crystal, symmetry, system, experimental value, method, remark, result
FeSb, Cmcm, -0.5% biaxial strain in the (001) plane, -, rSCAN, -, computed band gap 0.00 eV
ReMn₂Si, "Fm3̄m, no. 225", -, -, PET-OMat-S (machine-learned potential), without LO-TO splitting, highest zone-center phonon frequency 305 cm-1
RbInS₂, "I4̄2d, no. 122", -, RbInS2 (C2/c): volume = 29.33 Å³/atom (diffraction), DFT (LDA), -, volume 28.1 Å³/atom
zinc-blende BeO, -, -, "BeO (P63mc): band gap = 10.59 eV (ground-state structure, not zinc-blende)", GW (G₀W₀@PBE), -, computed smallest direct gap 10.13 eV
Sb₂SSeI₂, -, "2D form, -1.5% in-plane biaxial strain", -, PBE+D3, -, ionization energy 6.03 eV
Ag₄V₂O₇, "P3̄m1, no. 164", -, -, DFT (PBE), -, volume 17.3 Å³/atom
IrNiSi₂, "P4mm, no. 99", -, -, PET-OMat-S (machine-learned potential), -, formation energy -0.48 eV/atom
GaAlN₂, "P4/mmm, no. 123", under biaxial strain of -0.8% in the (001) plane, -, DFT (LDA), -, computed band gap 1.00 eV
ScCu₂, "P6/mmm, no. 191", external pressure of 3 GPa, -, revTPSS, -, computed band gap 0.00 eV
Ni₃Cu₃Sn₂, "Pmm2, no. 25", -, -, SevenNet-0 (machine-learned potential), -, bulk modulus 141 GPa
W₂MoN₃, "P3m1, no. 156", +2% biaxial (0001) strain at constant perpendicular cell length, -, r2SCAN+rVV10, -, density of states within about 0.4 eV of the Fermi level 0.706 states/eV per atom
hexagonal diamond Si, "P6₃/mmc, no. 194", -, "Si (phase not stated): smallest direct gap = 3.4 eV (4.2 K, at the Γ point)", HSE06@PBE, -, computed smallest direct gap 1.613 eV
ilmenite-type ZnGeO₃, -, external pressure of 4.5 GPa, -, GLLB-SC, -, computed band gap 4.63 eV
GeSi₂, "P3m1, no. 156", uniaxial strain ε = +2% along [0001], -, GFN1-xTB (tight binding), -, volume 23.0 Å³/atom
MoTe2, -, "sheet, +3% biaxial strain in its plane", -, DFT (PBE), -, "energy relative to the unstrained cell 19.66 meV/atom; mean in-plane stress, positive in tension 2.722 N/m"
Y3In2N5, R-3m, on the lattice of Sc3In2N5, -, DFT (PBEsol), -, mean distance to the nearest neighbour 2.265 Å; mean distance from the Y site to its 6 nearest neighbours 2.291 Å
YAg3B, Pm-3m, -, -, PET-OMat-S (machine-learned potential), -, formation energy 0.11 eV/atom
Fe₃PtNi₈, "Pmmm, no. 47", under biaxial strain of -1.5% in the (001) plane, -, DFT (PBEsol), -, volume 10.9 Å³/atom
TiNi austenite, -, -, bulk modulus = 140 GPa (B2), DFT (LDA), -, bulk modulus 193 GPa
KYSn₂O₆, "P4/mmm, no. 123", -, -, DFT (PBEsol), -, computed band gap 1.48 eV
InGa₃Se₃S, "P3m1, no. 156", external pressure of 6 GPa, -, LDA (VWN), -, computed smallest direct gap 0.570 eV
Pt₃Zn₃Ga₂, "Pmm2, no. 25", at the lattice parameters of Pt₃Cd₃Ga₂, -, DFT (PBEsol), -, mean distance to the nearest neighbour 2.676 Å; mean distance from the Zn site to its 12 nearest neighbours 2.908 Å
HgFeAl4Se8, F-43m, +2.25% biaxial strain in the (001) plane, -, hybrid DFT (HSE06), -, net magnetic moment 0.29 μB/atom
BaCaTi2O6, Fm-3m, "+1.5% biaxial strain in the (111) plane, other dimensions held", -, r2SCAN+SOC, doubtful: the result may have an error that comes from the set-up or the analysis, mean electron effective mass 0.64 m_e
HfZrO₄, "Pmmn, no. 59", -, -, HSE06@PBE, -, computed smallest direct gap 6.270 eV
MnAs, "Fm3̄m, no. 225", -, MnAs (Pnma): volume = 16.73 Å³/atom (diffraction), DFT (r2SCAN), -, volume 17.8 Å³/atom
La₂PbSnO₆, "R3̄, no. 148", uniaxial strain ε = -1.2% along [112̄0], -, DFT (PBE), -, mean transverse strain 0.410 %
cubic GaSb, -, under biaxial strain of +1% in the (001) plane, -, DFT (PBEsol), -, "energy relative to the unstrained cell 1.189 meV/atom; mean in-plane stress, positive in tension 0.767 GPa"
HfPdTe₂S₂, "P2/m, no. 10", -, -, LAK, doubtful: it includes the strain energy of another functional's geometry, formation energy -0.65 eV/atom
Hf₂NbC₂N, "I4mm, no. 107", -, -, PET-MAD-S 1.6 (machine-learned potential), -, bulk modulus 237 GPa
FeGeO3, C2/c, "+3% biaxial strain in the (001) plane, other dimensions held", -, PET-OMat-S (machine-learned potential), doubtful: it relaxed to a cell whose proportions differ from the given one's by over 8%, "energy relative to the unstrained cell 13.31 meV/atom; mean in-plane stress, positive in tension 5.337 GPa"
TiRuO₃, "R3c, no. 161", -, -, DFT (PBE), -, hole mass (harmonic mean over directions) 0.529 m_e